Zn3SSeTe (Imm2) by PBE (remark: doubtful: it includes the strain energy of another functional's geometry) -> E_f -0.62 eV per atom
TiSSe (P-3m1) by GFN1-xTB (tight binding) (remark: doubtful: it relaxed to a cell whose proportions differ from the given one's by over 8%) -> electronic DOS g(E_F) 0.477 states/eV per atom
Ca3BaS (Pm-3m) by r²SCAN (remark: doubtful: it includes the strain energy of another functional's geometry) -> E_f -0.73 eV per atom
HfNbCN (R3m), +4.5% (0001) biaxial strain by PET-MAD-S 1.6 (machine-learned potential) -> atomic volume 12.2 Å^3/atom
RbBe2BO3F2 (R32), -3% uniaxial strain along [0001] by PBEsol -> effective mass of electrons 0.54 m0
BAs (P6_3/mmc) by rev-vdW-DF2 -> atomic volume 18.3 Å^3/atom [experimental value: BAs (F-43m): volume 13.63 Å³/atom (diffraction)]
Li2CdSiSe4 (I-4), -1.2% biaxial strain in the (001) plane by PBEsol -> perpendicular strain ε_⊥ along the (001) normal 1.589 %
D022 TaPd3 (I4/mmm) by PBE+SOC -> theoretical E_gap 0.00 eV
otavite (CdCO3) by PBEsol -> effective mass of electrons 0.58 m0
SiO2 (P6222), -0.8% biaxial strain in the (10-10) plane by PBE -> atomic volume 13.9 Å^3/atom [experimental value: unstrained SiO2 (P6222): volume 13.23 Å³/atom (diffraction)]
ordered Sn0.375Si0.125Ge0.5 (Cm), -1% (001) biaxial strain by PBEsol -> atomic volume 26.3 Å^3/atom
MgZnTe2 (P3m1) by r2SCAN+D3(BJ) -> theoretical E_gap 1.91 eV
GaInO3 (C2/m), 6 GPa by PBEsol -> atomic volume 11.1 Å^3/atom [experimental value: GaInO3 (P63/mmc) at ambient pressure: volume 11.42 Å³/atom (diffraction)]
ordered W0.5Mo0.5S2 (P-6m2) by PBE0@PBE -> theoretical E_gap 1.94 eV [experimental value: W0.5Mo0.5S2 (alloy, P63/mmc): band gap 1.4 eV (photoluminescence at ambient conditions)]
Hf3P2S3 (P-62m) by PBE -> density 7.410 g cm⁻³, nearest-neighbor distance averaged over all atoms 2.563 angstrom, a-axis lattice constant 7.097 angstrom, lattice constant c 3.563 angstrom, mean distance between the phosphorus site and the 6 closest atoms 2.804 angstrom
sphalerite-type CdTe, +1% axial strain in the [111] direction by PBEsol -> elastic strain energy 0.457 meV/atom, uniaxial normal stress (compression negative) 0.519 GPa
ordered Cd0.8Hg0.2S (P3m1), 20% unlike-species pairs, P3m1 ordering by PBEsol -> atomic volume 25.0 Å^3/atom
PbSnTe2 (P4/mmm), -0.75% axial strain in the [100] direction by vdW-DF -> elastic strain energy 0.211 meV/atom, uniaxial normal stress (compression negative) -0.300 GPa
IrSb3 (Im-3) by r²SCAN -> atomic volume 25.4 Å^3/atom [experimental value: volume 24.73 Å³/atom (diffraction)]
PbZrO3 (I4/m), fixed PbTiO3 cell by PBE -> reciprocal of the direction-averaged inverse hole effective mass 1.183 m0
Pb2Se2VO8Cl (P2_1), 6 GPa by r²SCAN -> reciprocal of the direction-averaged inverse hole effective mass 3.896 m0
orthorhombic LaLuO3, under uniaxial strain of +3% in the [010] direction, other dimensions fixed by PBE+D3 -> theoretical E_gap 4.45 eV [experimental value: unstrained LaLuO3 (perovskite, Pnma): optical gap 5.6 eV]
LiInO2 (I41/amd), +3.6% biaxial strain in the (001) plane, other dimensions held by SCAN -> theoretical E_gap 2.28 eV [experimental value: unstrained LiInO2 (tetragonal, I41/amd): band gap 4.0 eV (powder, UV-vis diffuse reflectance)]
stannite Cu2ZnSnS4 by PET-MAD-S 1.6 (machine-learned potential) -> atomic volume 19.9 Å^3/atom [experimental value: Cu2ZnSnS4 (I-4): volume 20.02 Å³/atom (293 K, diffraction)]